First-principles data

With r2SCAN, for the best-conducting or the mean polarisation, we obtain for tetragonal Sc$_2$MgGa$_2$ in P4/mbm, No. 127 (remark: above a zero of ε1 at 1.86 eV that is too damped to count) a lowest plasmon energy ħω_p (highest-conductivity or averaged polarization) of 13.91 eV.

With r2SCAN+rVV10, averaged at 300 K, we obtain for monoclinic SiTeSe in Cc, No. 9 an avg. m$_h$* of 0.77 m_e.

With r2SCAN meta-GGA, we obtain for CaN8 in Im-3m (species: O2) an energy release (−ΔE) on reactive uptake of O$_2$ of 8.99 eV per molecule and a relative mass taken up as O$_2$ in the first step of 10.5 %.

Calculations on orthorhombic ordered Hf$_{0.5}$Ti$_{0.5}$Cl$_2$ in Pmmn, No. 59 with r2SCAN+D4 yield a density of 5.00 g/cc and an E$_{hull}$ (compound itself excluded from the hull) of 22 meV atom⁻¹.

With HSE06 hybrid DFT, we obtain for ScInSe2 in R-3m a computed band gap of 0.5 eV.

With GGA-PBEsol, we obtain for hexagonal VWP$_2$ in P6$_3$/mmc, No. 194 (wavelength: 633, thickness: 10) an optical reflectivity at a wavelength of 633 nm of 50 %, a −ε′/ε″ (633 nm) of 0.00, a lightness index L* of 75, an a* (redness/greenness) of -2, a CIE 1976 colour parameter b* of 8 and a C* (CIE L*C*h) of 8.

With r2SCAN meta-GGA, we obtain for rhombohedral Na$_4$Nb$_3$SbO$_{12}$ in R-3, No. 148 a V/N of 12 Å³ per atom.

Calculations on D022 hafnium trialuminide with phonons alone in PBEsol, at 300 K yield an electron λ$_{mfp}$(300 K) of 16.3 nm.

Calculations on tetragonal Li$_4$BeP$_2$ in P-4m2, No. 115 with HSE06 hybrid DFT yield a computed smallest valence-to-conduction band separation at the same k-point of 2.25 eV, a density of 1.87 g/cc and an E$_{hull}$ (compound itself excluded from the hull) of 157 meV atom⁻¹.

Calculations on ThAgTl in P63mc with GGA-PBEsol yield a heat of formation of -0.2 eV per atom.

With HSE06+D3, we obtain for hexagonal In$_7$Zr$_2$Se$_6$Cl$_9$ in P-6, No. 174 a heat of formation of -1.2 eV per atom.

With r2SCAN meta-GGA, we obtain for orthorhombic Na$_2$HgPb in Cmcm, No. 63 a V/N of 29 Å³ per atom.

With r2SCAN meta-GGA, we obtain for ZrSi2 in Fddd a V/N of 17 Å³ per atom. In the lab, ZrSi2 (Cmcm) shows a volume of 16.71 Å³/atom (diffraction).

With anisotropic Eliashberg theory in PBEsol, we obtain for trigonal TaWC in P3m1, No. 156 a superconducting critical temperature T$_c$ (anisotropic Migdal–Eliashberg) of 0.0 K.

With r2SCAN meta-GGA, we obtain for tetragonal SrMgSb$_2$ in P4/nmm, No. 129 a density of 4.89 g/cc, an E$_{hull}$ (compound itself excluded from the hull) of 31 meV atom⁻¹, a cohesive energy E$_c$ of 3.01 eV per atom and a density of states at the Fermi energy of 0.19 per eV per atom.

Calculations on cubic perovskite CaNiH$_3$ with r2SCAN meta-GGA yield a V/N of 9 Å³ per atom. In experiments on it, the volume is 8.96 Å³/atom (diffraction).